Calculated properties

TiMoN2 [P-6m2] by vdW-DF-C09 → formation energy from the elements -1.6 eV per atom
hexagonal CrSbTi [P-62m] by PET-OMat-S (machine-learned potential) → bulk modulus B 98 GPa
NiAuMg2 [P4/mmm], +1% biaxial strain in the (110) plane by PBE → mean atomic volume 16 Å³/atom
trigonal MgO2Zn [P3m1], +2% biaxial strain in the (11-20) plane by LDA → E_strain 4.644 meV per atom, mean in-plane stress σ∥ (positive = tensile) 3.357 GPa
KScTi2O6 [P4/mmm] by PBEsol → mh* (harmonic average over directions) 1.379 m₀
trigonal Al2GaInN4 [P3m1], -1% biaxial strain in the (0001) plane by PBE → mh* (harmonic average over directions) 0.646 m₀, E_strain 2.823 meV per atom, mean in-plane stress σ∥ (positive = tensile) -3.689 GPa
ZnO [F-43m], +3% biaxial strain in the (111) plane, other dimensions held by PET-OMat-S (machine-learned potential) (remark: without LO-TO splitting) → maximum zone-center phonon frequency (no LO-TO splitting) 328 cm-1 [measured: ZnO (P63mc): highest zone-centre phonon = 552 cm⁻¹ (the silent B1 mode, at 10 K, by inelastic neutron scattering, on a single crystal)]
TaNb3CB3 [R3m] by PBE → formation energy from the elements -0.6 eV per atom
hexagonal SnTe4W [P-6m2], -3% biaxial strain in the (0001) plane by rev-vdW-DF2 → computed VBM–CBM gap 0.0 eV
CoP3 skutterudite, +1.5% biaxial strain in the (111) plane, other dimensions held by PBEsol (remark: doubtful) → near-Fermi-level density of states (DOS, window half-width ≈ 0.4 eV) 0.062 states/eV per atom
AgCl6Cs2Sb double perovskite, +2% biaxial strain in the (110) plane, other dimensions held by PBEsol → frequency of the lowest Γ-point optical mode (negative values denote imaginary frequencies) 21.60 cm-1, mean high-frequency relative permittivity 4.647, long-wavelength index of refraction (isotropic average) 2.156
tetragonal Cd2MgSe3 [I-4m2] by HSE06 → computed Eg^dir 2.186 eV
AlBN2 [P-6m2] by PBE+D3(BJ) (remark: without LO-TO splitting) → maximum zone-center phonon frequency (no LO-TO splitting) 1232 cm-1
SnZnS2 [P4/mmm] by PBE → theoretical density 5.396 g/cc, ⟨dNN⟩ 2.882 Å, unit cell dimension a 3.371 Å, lattice parameter c 6.721 Å, S-site bond length averaged over the 14 nearest neighbours 3.111 Å
trigonal GaIn3S2Se2 [P3m1], -2% biaxial strain in the (0001) plane by r²SCAN+rVV10 (remark: without LO-TO splitting) → maximum zone-center phonon frequency (no LO-TO splitting) 306 cm-1
cubic AlLaNbO6Pb [F-43m] by r2SCAN → theoretical density 7.721 g/cc, ⟨dNN⟩ 2.088 Å, unit cell dimension a 7.849 Å, Nb-site bond length averaged over the 6 nearest neighbours 2.024 Å
Pb2ZrSnO6 [Fm-3m] by PW91 → computed Eg^dir 2.467 eV
monoclinic LiNbO2S [Cc], +0.75% biaxial strain in the (001) plane by HSE06@PBE → computed Eg^dir 1.969 eV
tetragonal BaO6SrTi2 [I4mm] by PBEsol → mean atomic volume 12 Å³/atom
orthorhombic CoFeNiPt [Pmmm] by PBEsol → mean atomic volume 12 Å³/atom
Y2Mn2AlSb [Amm2] by r2SCAN (remark: doubtful) → mean atomic volume 22 Å³/atom
CPH6F, sheet by TPSS (remark: doubtful) → EA 2.5 eV
Al2PAs [Pm], on the lattice of Ga2PAs by revPBE → computed Eg^dir 1.403 eV
orthorhombic Si4TaZr [F222], +2% uniaxial strain along [001] by PBEsol → mean atomic volume 15 Å³/atom